{"compound": "Al₂O₃", "space_group": "R3m, rhombohedral", "system": "uniaxially strained by -2.4% along [0001]", "method": "HSE06@PBE", "theoretical lowest direct bandgap [eV]": 6.037, "experimental value": "unstrained Al2O3 (hR10, R-3c): band gap = 8.7 eV (ceramic, >99% purity)"}
{"compound": "SnTiCa₂O₆", "space_group": "Pmm2, orthorhombic", "system": "pressurized to 16 GPa", "method": "GGA-PBEsol", "theoretical lowest direct bandgap [eV]": 3.296}
{"compound": "ordered Sn₀.₅Si₀.₅C", "space_group": "P3m1, trigonal", "system": "constrained to the PbSiC₂ lattice", "method": "PBE0", "theoretical lowest direct bandgap [eV]": 3.244}
{"compound": "TaAlO₄", "space_group": "C2/m, monoclinic", "method": "HSE06@PBE", "theoretical lowest direct bandgap [eV]": 6.233}
{"compound": "TaGaSr₂O₆", "space_group": "C2/m, monoclinic", "method": "HSE06@PBE", "theoretical lowest direct bandgap [eV]": 5.919}
{"compound": "CdSnSiGeO7", "space_group": "P1", "method": "PBE0@PBE", "theoretical lowest direct bandgap [eV]": 4.746}
{"compound": "cubic WCaSr₂O₆", "system": "pressurized to 8 GPa", "method": "HSE06@PBE", "theoretical lowest direct bandgap [eV]": 4.819, "experimental value": "WCaSr2O6 (double perovskite, P21/c) at ambient pressure: band gap = 3.51 eV (powder, optical gap quoted from earlier work)"}
{"compound": "InPS₂Te₂", "space_group": "C2, monoclinic", "system": "-1% (001) biaxial strain", "method": "HSE06@PBE", "theoretical lowest direct bandgap [eV]": 1.031}
{"compound": "cubic TiBaO₃", "space_group": "Pm-3m, cubic", "system": "+2.4% (111) biaxial strain, out-of-plane dimension fixed", "method": "DFT-LDA", "theoretical lowest direct bandgap [eV]": 1.596, "experimental value": "unstrained TiBaO3 (Pm-3m): band gap = 3.41 eV (thermal gap from high-temperature equilibrium conductivity (above 600 C), conductivity minimum vs PO2)"}
{"compound": "ordered W₀.₇₅Mo₀.₂₅S₀.₅Se₁.₅", "space_group": "P3m1, trigonal", "method": "GLLB-SC", "theoretical lowest direct bandgap [eV]": 0.814}
{"compound": "ordered Ba₀.₅Sr₀.₅TiO₃", "space_group": "P4/mmm, tetragonal", "system": "pressurized to 12 GPa", "method": "r²SCAN", "theoretical lowest direct bandgap [eV]": 2.532, "experimental value": "Ba0.5Sr0.5TiO3 (alloy, Pm-3m): smallest direct gap = 3.96 eV (film, optical transmittance)"}
{"compound": "Pb₂Si₃C₅", "space_group": "P3m1, trigonal", "system": "constrained to the Sn₂Si₃C₅ lattice", "method": "HSE", "theoretical lowest direct bandgap [eV]": 1.275}